DFT results

With GGA-PBEsol, we obtain for GaAlO3 in Cm, no. 8 a cell volume per atom of 10 Å^3/atom.
Calculations on SiSn in P-6m2, no. 187 with DFT-LDA yield a cell volume per atom of 26 Å^3/atom.
With EAM (force field), we obtain for hcp titanium a cell volume per atom of 18 Å^3/atom. As measured, Ti (P63/mmc) has a volume of 17.66 Å³/atom (diffraction).
With r²SCAN, we obtain for lutetium(III) oxide (Lu2O3) in R-3c, no. 167 a cell volume per atom of 14 Å^3/atom. Experiment gives Lu2O3 (I213) a volume of 14.02 Å³/atom (diffraction).
Calculations on hexagonal lanthanum(III) oxide with vdW-DF2 yield a cell volume per atom of 18 Å^3/atom. Measurements on La2O3 (Ia-3) find a volume of 18.62 Å³/atom (diffraction).
With GGA-PBEsol, we obtain for Ga3Sc2AlN6 in P31m, no. 157 a cell volume per atom of 12 Å^3/atom.
With PET-OMat-S+D3(BJ) (machine-learned potential), we obtain for Mg2ZnCl6 in C2/m, no. 12 a cell volume per atom of 22 Å^3/atom.
With GGA-PBEsol, we obtain for lanthanum gallate (LaGaO3) in Imma, no. 74 a cell volume per atom of 12 Å^3/atom. Experiment gives LaGaO3 (Pnma) a volume of 11.74 Å³/atom (diffraction).
Calculations on Cu4Ag2GaSn in Amm2, no. 38 with PET-OMat-S (machine-learned potential) yield a cell volume per atom of 15 Å^3/atom.
With GGA-PBE, we obtain for VW2Si6 in C2/m a cell volume per atom of 13 Å^3/atom.
With GGA-PBEsol, we obtain for In2GaAl3P3As3 in Cm, no. 8 a cell volume per atom of 23 Å^3/atom.
Calculations on HfNF in P-1, no. 2 with PET-MAD-S 1.6 (machine-learned potential) yield a cell volume per atom of 14 Å^3/atom.
Calculations on PbGeCl6 in P312, no. 149 with PBE+D3(BJ) yield a cell volume per atom of 30 Å^3/atom.
With SevenNet-l3i5 (machine-learned potential), we obtain for B6As2PSb3 in P31m, no. 157 a cell volume per atom of 15 Å^3/atom.
Calculations on AlGaAs2 in P3m1 with GGA-PBEsol yield a cell volume per atom of 23 Å^3/atom.
Calculations on YLiSi in P-62m with optB88-vdW yield a cell volume per atom of 20 Å^3/atom.